First-principles data

formula & symmetry & system & theory & remark & result & expt. \\
\hline
Ge31MoTe8Se24 & Cm & - & r2SCAN+rVV10 & - & net moment 0.06 μB/atom & - \\
YCu2O4 & C2/c & - & r2SCAN+U+rVV10 & - & bulk modulus 178 GPa & - \\
NbGe2 & P6_222 & (22-43) surface plane & r2SCAN+rVV10 & - & work function 4.44 eV & - \\
Sc2TiAl6 & I41/amd & (100) surface & r2SCAN & - & work function 4.25 eV & - \\
Ti4V20W11Ag5 & P4/mmm & - & PBEsol & - & bulk modulus 188 GPa & - \\
ordered AlSb0.5As0.5 & P6_3mc & - & r2SCAN+rVV10 & - & bulk modulus 65 GPa & - \\
Ga2Si2O5 & Fm-3m & - & HSE06 & - & net moment 0.00 μB/atom & - \\
HfPd3 & I4/mmm & - & r2SCAN with the RPA's correction & - & mean energy of a set of vacancies with the RPA's correction 2.02 eV & - \\
Ca2Cd2P2Se & R-3m & - & HSE06 & - & calculated least direct gap 2.12 eV & - \\
Lu3AlC3 & Pnma & - & r2SCAN & - & net moment 0.00 μB/atom & - \\
Pb2Sn5O14 & P42/mnm & - & r2SCAN & - & net moment 0.00 μB/atom & - \\
HfRe & Pm-3m & - & r2SCAN & - & density 17.45 g/cm³; cohesive energy 7.29 eV/atom; states at Fermi level 0.66 per eV per atom & - \\
Ba5Sb3 & P6_3/mcm & - & r2SCAN+rVV10 & the magnetic order is undecided & largest atomic moment 0.06 μB; magnetisation 0.03 T & - \\
Fe3Co4Ni16B6 & F-43m & (111) surface plane & r2SCAN & - & adsorption energy of whole H2O in r2SCAN -0.84 eV & - \\
WCoB & Pnma & - & r2SCAN & - & shear modulus 214 GPa; Young's modulus 536 GPa & - \\
Tb5Ag2Sb & Fmmm & (531) surface plane & r2SCAN+rVV10 & - & work function 3.33 eV & - \\
Sr8Ni11Rh & P-3m1 & - & r2SCAN+rVV10 & - & energy of formation -0.04 eV/atom & - \\
K3SeF & Pnma & (001) surface & r2SCAN & - & surface energy 0.28 J/m2 & - \\
V11S16 & P-1 & - & r2SCAN & - & net moment 0.34 μB/atom & - \\
CuMoO4 & Cmcm & - & r2SCAN & - & energy of formation -1.60 eV/atom & CuMoO4 (P-1): formation enthalpy = -225 kcal/mol, or -1.63 eV/atom (298 K) \\
CaNi4B & P6/mmm & - & PBEsol & the magnetic order is undecided & net moment 0.09 μB/atom & - \\
RhTc2O6 & P42/mnm & no spin & r2SCAN & - & density 6.92 g/cm³; cohesive energy 5.28 eV/atom; states at Fermi level 0.546 per eV per atom & - \\
Ac2ScGaO6 & R-3 & - & HSE06 & - & calculated band gap 6.09 eV & - \\
Cs2Mg2RhSb3O12 & P-1 & - & r2SCAN & - & mean surface energy of the equilibrium shape 0.70 J/m²; share of the equilibrium shape on its main form of face 27 %; flatness of the equilibrium shape 1; elongation of the equilibrium shape 2.2; formation energy of a 5 nm particle -1.771 eV per atom & - \\
ZrTa5C6 & C2/m & - & r2SCAN & - & volume 11.4 Å³/atom & - \\
B-type Lu2O3 & - & - & r2SCAN & - & volume 12.8 Å³/atom & Lu2O3 (I213): volume = 13.94 Å³/atom (diffraction) \\
PbCd2Te4 & I-42m & - & r2SCAN+rVV10 & - & density 6.33 g/cm³; energy above competing phases 156 meV/atom; cohesive energy 2.53 eV/atom; states at Fermi level 0.20 per eV per atom & - \\
MoPt3 & I4/mmm & - & r2SCAN & - & energy of formation -0.28 eV/atom & - \\
Ti2RuO6 & Cmmm & - & r2SCAN & - & largest atomic moment 1.03 μB; magnetisation 0.00 T; size of the spin polarisation at Fermi level 46 % & - \\
K3Y3AgMgGaSe3S6 & P1 & P on the S site (P_S) & the study of a defect (r2SCAN, against HSE06's band edges, with one trapped carrier's self-interaction removed) & - & defect's formation energy in mid-gap, under the growth that favours it 1.57 eV & - \\
Ti4SiN3 & P63/mmc & - & r2SCAN & - & energy of formation -1.62 eV/atom & - \\
Ba3PtO4 & I4/mmm & (101) surface plane & r2SCAN & - & surface energy 0.80 J/m2 & - \\